Task: estimate the GGA-PBEsol result for GeSiO4 [Cmmm] (-2% uniaxial strain along [100]).
Answer: static dielectric constant 12.0

Q: What does PET-OMat-S (machine-learned potential) give for tetragonal CuNiO$_2$ [P$\bar{4}$m2]?
A: The V/N is 10.8 Å3/atom.

Q: What does GGA-PBE give for rock salt FeN (at the lattice parameters of VN)?
A: The net magnetic moment μ is 1.29 μB/atom.

Q: What does GGA-PBEsol give for rhombohedral Li$_2$TaNbO$_6$ [R3] (-4.5% [11$\bar{2}$0] uniaxial strain)?
A: The E$_{strained}$ − E$_{unstrained}$ is 13.25 meV per atom and the axial stress under uniaxial loading (tensile positive) is -8.533 GPa.

Q: What does GGA-PBEsol give for tetragonal CdSiSb$_2$ [P4/mmm] (at the lattice parameters of ZnSiSb$_2$)?
A: The D(E) averaged from about 0.2 eV below to about 0.2 eV above E$_F$ is 0.469 states/eV per atom.

Task: estimate the GGA-PBE result for tetragonal Mg$_3$ZnO$_4$ [P4/mmm] (-2.4% [001] uniaxial strain).
Answer: lattice parameter a 3.045 Å, c 8.333 Å, calculated density 4.349 g/cm³, avg. NN distance r$_{NN}$ 2.076 Å, shortest O–neighbor distance in the first coordination shell 2.059 Å and maximum first-shell bond length around oxygen 2.153 Å

Q: What does GGA-PBEsol give for monoclinic CaHfCu$_7$Hg$_3$ [Pm]?
A: The D(E) averaged from about 0.4 eV below to about 0.4 eV above E$_F$ is 0.475 states/eV per atom.

Q: What does GGA-PBEsol give for trigonal YSc$_2$N$_3$ [P$\bar{3}$m1] (-4.5% biaxial strain parallel to (0001))?
A: The calculated band-gap energy is 0.00 eV.

Experimentally, unstrained SrF2 (Fm-3m) has a volume of 16.26 Å³/atom (diffraction).
Q: What does AM05 give for cubic SrF$_2$ [Fm$\bar{3}$m] (-1.2% biaxial strain parallel to (110))?
A: The V/N is 16.0 Å3/atom.

Task: estimate the GGA-PBEsol result for t-PtBi$_2$ (-1.2% biaxial strain parallel to (0001)).
Answer: D(E) averaged from about 0.2 eV below to about 0.2 eV above E$_F$ 0.407 states/eV per atom

Q: What does PBE+D3(BJ) give for Ga4TeSeS2 [P3m1]?
A: The shear modulus (VRH average) is 20.25 GPa, the E$_{VRH}$ is 50.01 GPa, the c$_{11}$ is 92.38 GPa, the c$_{12}$ is 26.25 GPa, the c$_{13}$ is 11.08 GPa and the c$_{33}$ is 36.23 GPa.

Q: What does PBE+D3(BJ) give for monoclinic NbW$_3$S$_7$Se [Pm] (-0.75% [010] uniaxial strain) (remark: doubtful)?
A: The D(E) averaged from about 0.4 eV below to about 0.4 eV above E$_F$ is 0.235 states/eV per atom.